First-principles data

Compound & Symmetry & System & Theory & Remark & Result & observed \\
\hline
HfTaGe & #129 & - & LDA & - & volume 17.5 Å³/atom & - \\
La2ZnPtO6 & P21/c & - & DD-RSH-CAM & - & theoretical band gap 4.25 eV & - \\
NiCu4 & #139 & - & EAM (force field) & - & lowest optical phonon at the zone centre (negative if imaginary) 104.4 cm⁻¹ & - \\
Au5PS4Cl2 & #8 & - & LDA & doubtful: it includes the strain energy of another functional's geometry & formation energy -0.11 eV/atom & - \\
TaAg3 & #225 & - & r2SCAN & - & formation energy 0.49 eV/atom & - \\
RbCuF6 & R-3 & - & r2SCAN & - & elastic constant C44 3.59 GPa; Poisson's ratio (Hill average) 0.336; longitudinal speed of sound in a polycrystal 2.788 km/s; transverse speed of sound in a polycrystal 1.385 km/s; elastic Debye temperature 189.1 K & - \\
BaCuCrF6 & #5 & - & r2SCAN & - & density 4.269 g/cm³; mean distance to the nearest neighbour 2.021 Å; lattice constant a 5.625 Å; lattice constant b 9.471 Å; lattice constant c 5.359 Å; β of the conventional cell 91.52 ° & - \\
Ni7Sn & #187 & -2.4% biaxial strain parallel to (0001) & r2SCAN & - & density of states within about 0.2 eV of the Fermi level 1.156 states/eV per atom; spin polarisation near the Fermi level -66.18 %; largest spin moment on one atom 0.736 μB; energy relative to the unstrained cell 16.19 meV/atom; mean in-plane stress, positive in tension -9.814 GPa & - \\
C16H24Cl4CuN2 & #5 & - & r2SCAN+D3(BJ) & - & volume 10.5 Å³/atom & volume 11.25 Å³/atom (293 K, diffraction) \\
NiAu2Sn4 & C2/m & - & BEEF-vdW & - & density of states within about 0.2 eV of the Fermi level 0.389 states/eV per atom & - \\
MoCoGaC & #187 & - & PBEsol & - & volume 11.6 Å³/atom & - \\
HfSb & #194 & - & SCAN & doubtful: it includes the strain energy of another functional's geometry & formation energy -0.46 eV/atom & - \\
AgZrPO5 & #15 & - & PBEsol & doubtful & hole mass (harmonic mean over directions) 3.572 m_e & - \\
Fe2Co3Pt & #164 & +1.2% uniaxial deformation along [0001] & PBEsol & - & density of states within about 0.2 eV of the Fermi level 0.839 states/eV per atom; spin polarisation near the Fermi level -52.67 %; largest spin moment on one atom 2.653 μB; energy relative to the unstrained cell 1.797 meV/atom; uniaxial stress, positive in tension 4.412 GPa & - \\
Ta2PdSi2 & #127 & at the lattice parameters of Hf2PdSi2 & rev-vdW-DF2 & - & theoretical band gap 0.00 eV & - \\
Ti2NbGe2 & #127 & - & r2SCAN & - & density of states within about 0.2 eV of the Fermi level 0.474 states/eV per atom & - \\
CuCoPtPd & #47 & - & r2SCAN-L & - & magnetic moment 0.66 μB/atom & - \\
ScPb2TaO6 & #127 & -3% uniaxial deformation along [100] & TM & - & theoretical band gap 1.83 eV & - \\
LiNaPb2Cl6 & #146 & - & PBEsol & - & hole mass (harmonic mean over directions) 2.015 m_e; median energy of the optical transitions 6.373 eV & - \\
VSn3S7Se & #156 & -2% biaxial strain parallel to (0001) & rVV10 & - & volume 22.2 Å³/atom & - \\
Ru2As3P & Pm & +1.2% biaxial strain in the (001) plane & GLLB-SC & - & theoretical smallest direct gap 0.993 eV & - \\
Ga7AlTe2Se6 & P3m1 & +1% uniaxial strain along [1-100] & r2SCAN+D3(BJ) & - & lattice constant a 3.863 Å; lattice constant c 32.47 Å; density 4.954 g/cm³; mean distance to the nearest neighbour 2.475 Å; shortest distance from Te to its first shell of neighbours 2.603 Å; longest distance from Te to its first shell of neighbours 2.608 Å & - \\
CaMgCu2As2 & #164 & at the lattice parameters of CaMgCu2P2 & r2SCAN+D3(BJ) & - & density of states within about 0.2 eV of the Fermi level 0.062 states/eV per atom & - \\
HgZn6S7 & #160 & - & r2SCAN+rVV10 & doubtful: it includes the strain energy of another functional's geometry & formation energy -0.88 eV/atom & - \\
LuNbN2 & #194 & - & HSE06 & - & theoretical band gap 0.67 eV & - \\
Ta3W4 & #160 & - & r2SCAN & - & density 18.15 g/cm³; mean distance to the nearest neighbour 2.757 Å; lattice constant a 4.547 Å; lattice constant c 19.59 Å; mean distance from the W site to its first shell of neighbours 2.848 Å & - \\
Mg6PbO8 & #225 & - & PBEsol & without LO-TO splitting & highest zone-center phonon 576 cm-1 & - \\
BaCd2P2 & #164 & -3% biaxial strain parallel to (11-20) & PET-OMAD-S (machine-learned potential) & - & volume 23.8 Å³/atom & - \\
Fe3InSn2 & #191 & P = 8 GPa & PBEsol & - & change in volume -5.502 % & - \\
V3Cr3Ge2 & #25 & +4.5% [010]/[001] shear strain & LDA & - & density of states within about 0.2 eV of the Fermi level 0.491 states/eV per atom & - \\
YSeS & #8 & - & PBEsol & - & volume 23.9 Å³/atom & - \\
AlGeSb & #164 & - & vdW-DF2 & - & formation energy -0.14 eV/atom & - \\